First-principles data

Within rVV10, a nanosheet of Hf2NbTe6 (C2/m, monoclinic) (1 layer) is found to have a formation energy of -0.48 eV per atom.

The (11-20) surface of ZrNb3CN3 (P3m1) (6.1 Å film) was studied in MS-B86bl (remark: doubtful: it includes the strain energy of another functional's geometry), where its E_surf equals 2.58 J m-2.

AuCuSeS3 (P21/m, monoclinic) was studied in r2SCAN meta-GGA, where its volume equals 20.6 Å^3/atom.

Hf6Fe5Rh (C2/m, monoclinic) was studied in DFT (PBEsol), where its DOS within ~0.4 eV of E_F equals 0.656 states/eV per atom, its spin polarization ratio near the Fermi energy equals 22.32 % and its largest single-site spin moment (m_max) equals 0.335 μ_B.

Within r2SCAN meta-GGA, Nb incorporated on the Cr sublattice (Nb(Cr)) in CrFeAs (P-62m, hexagonal) (1 in 9) (remark: not the ground state; doubtful: it includes the strain energy of another functional's geometry) is found to have a ΔE_sub of -2.00 eV.

a Sr2N2Cl(010) slab (C2/c, monoclinic) (6.1 Å film) was studied in r2SCAN meta-GGA, where its DOS within ~0.2 eV of E_F equals 0.355 states/eV per atom.

Within HSE06 hybrid DFT, Sc4AgZn2Al (R-3m, rhombohedral) is found to have a DOS within ~0.4 eV of E_F of 0.507 states/eV per atom.

Within HSE06 hybrid DFT, Nb incorporated on the Ta sublattice (Nb(Ta)) in CsB2TaO6 (Pmn21, orthorhombic) (1 in 4) (remark: doubtful: it includes the strain energy of another functional's geometry) is found to have a ΔE_sub of 0.78 eV.

Within HSE06 hybrid DFT, a VRuNiGa(100) slab (I-4m2, tetragonal) (3.8 Å film) (remark: doubtful: it includes the strain energy of another functional's geometry) is found to have an E_surf of 2.45 J m-2.

The (11-20) surface of Co2AuCuSn4 (P-3m1) (10.1 Å film) was studied in DFT (PBEsol), where its electron work function equals 4.58 eV.

Within HISS, Be incorporated on the Ga sublattice (Be(Ga)) in Cr2GaC MAX phase (1 in 8) is found to have a DOS within ~0.4 eV of E_F of 0.206 states/eV per atom.

a TiVSi4(001) slab (C2/m, monoclinic) (21.2 Å film) was studied in DFT-LDA, where its DOS within ~0.2 eV of E_F equals 0.432 states/eV per atom.

Experiment gives Ba2YTaO6 (Fm-3m) a band gap of 4.6 eV (powder, diffuse reflectance). Within DFT-LDA, Ba2YTaO6 (I4/m, tetragonal) is found to have a calculated electronic band gap of 3.47 eV.

Within r2SCAN meta-GGA, the (100) surface of UCuC2 (P4/nmm) (5.2 Å film) is found to have a DOS within ~0.2 eV of E_F of 0.626 states/eV per atom, a spin polarization ratio near the Fermi energy of 17.82 % and a largest single-site spin moment (m_max) of 2.346 μ_B.

Within r2SCAN+SOC, the (100) surface of Zr3W3N4 (C2) (11.8 Å film) (remark: doubtful: it includes the strain energy of another functional's geometry) is found to have an E_surf of 2.04 J m-2.

Neutral interstitial Sn (Sn(i)) in AuInSn (Cm, monoclinic) (36-atom cell) was studied in WC, where its DOS within ~0.4 eV of E_F equals 0.368 states/eV per atom.

Within MACE-MPA-0 (machine-learned potential), a neutral Zr vacancy in ZrFe2Si (Fm-3m) (32-atom cell, from the pure elements) is found to have an E_f of 1.53 eV.

Within DFT (PBEsol), neutral antisite Sb on the As sublattice (Sb(As)) (site 5 of 5) in InAl5As5Sb (Cm, monoclinic) (36-atom cell, from the pure elements) is found to have an E_f of 0.67 eV.

Within DFT (PBEsol), SrIrZnSn (R3m) is found to have a DOS within ~0.2 eV of E_F of 0.320 states/eV per atom, a Fermi-surface average of v_F of 5.581 10⁵ m/s, a Voigt–Reuss–Hill shear modulus of 28.59 GPa, a VRH-averaged elastic modulus E of 75.28 GPa, a second-order elastic constant C11 of 138.5 GPa and a second-order elastic constant C12 of 74.23 GPa.

a ThFe2Ge2(101) slab (I4/mmm, tetragonal) (11.3 Å film) was studied in DFT (PBEsol), where its electron work function equals 4.67 eV.

A neutral Cu-on-S antisite in Cu2ZnGeS2Se2 (Fmm2) (40-atom cell) was studied in DFT (PBEsol) (remark: doubtful), where its total spin moment m_s of the cell equals 0.381 μ_B and its largest single-site spin moment (m_max) equals 0.043 μ_B.

The (100) surface of Zr3GeO (Cmcm) (5.3 Å film) was studied in DFT-LDA, where its DOS within ~0.2 eV of E_F equals 0.644 states/eV per atom.

URhSn (P-62m, hexagonal) was studied in r2SCAN meta-GGA, where its volume equals 21.3 Å^3/atom.

Pt substituting for Al in Ti2AlN (P63/mmc) (25% Pt) was studied in DFT-LDA, where its DOS within ~0.4 eV of E_F equals 0.509 states/eV per atom.

Neutral antisite Cl on the Mn sublattice (Cl(Mn)) in CsMnCl3 (Pm-3m, cubic) (30-atom cell) was studied in r2SCAN meta-GGA, where its total spin moment m_s of the cell equals 2 μ_B and its largest single-site spin moment (m_max) equals 4.461 μ_B.

Within HSE06 hybrid DFT, a neutral S vacancy (V(S)) (next to 3 Cd and 1 Zn) in CdZn3S3Se (P3m1, trigonal) (32-atom cell, from the pure elements) (remark: doubtful: it includes the strain energy of another functional's geometry) is found to have an E_f of 2.34 eV.

Within DFT (PBEsol), Zr2BN (Cmcm, orthorhombic) is found to have a volume of 12.6 Å^3/atom.

Within optB88-vdW, Te incorporated on the Bi sublattice (Te(Bi)) (site 2 of 2) in LaY5Bi6 (C2/m, monoclinic) (1 in 18) (remark: doubtful) is found to have a DOS within ~0.4 eV of E_F of 0.192 states/eV per atom.

ScRu4Sn6 (I-42m) was studied in r2SCAN meta-GGA, where its formation energy equals -0.26 eV per atom.

a LaNi2SnP(100) slab (P4/nmm, tetragonal) (4.3 Å film) was studied in DFT (PBEsol) (remark: doubtful), where its DOS within ~0.2 eV of E_F equals 0.824 states/eV per atom.

an ordered CoGa0.2Al0.8(110) slab (P4/mmm, tetragonal) (4.0 Å film) was studied in HSE06 hybrid DFT, where its magnetic moment equals 0.82 μ_B/atom.

Within HSE06 hybrid DFT, a neutral Nb vacancy in HfNb2TiO8 (C2) (36-atom cell) (remark: doubtful) is found to have a spin polarization ratio near the Fermi energy of 28.16 % and a total spin moment m_s of the cell of 0.984 μ_B.